Computed values

Crystal & Space group & Theory & Electronic band gap at the r2SCAN level without SOC [eV] & expt. \\
\hline
C18H4N2O4 & P2_1/c, no. 14 & DFT (r2SCAN) & 1.42 & - \\
NaAlSe2 & C2/c & DFT (r2SCAN) & 3.04 & - \\
YAgHfS4 & Imma, no. 74 & DFT (r2SCAN) & 1.08 & - \\
AlTiTaO6 & P4_2nm, no. 102 & DFT (r2SCAN) & 2.48 & - \\
CuInGeSe4 & I-4, no. 82 & DFT (r2SCAN) & 1.06 & CuInGeSe4 (tetragonal): band gap 1.3 eV \\
Ca2InGaO5 & Cmc2_1, no. 36 & DFT (r2SCAN) & 3.14 & - \\
Sr5As3H & P6_3/mcm, no. 193 & DFT (r2SCAN) & 1.05 & - \\
bismuth telluride & Pnma, no. 62 & DFT (r2SCAN) & 0.74 & Bi2Te3 (rhombohedral tetradymite, R-3m): band gap 0.17 eV \\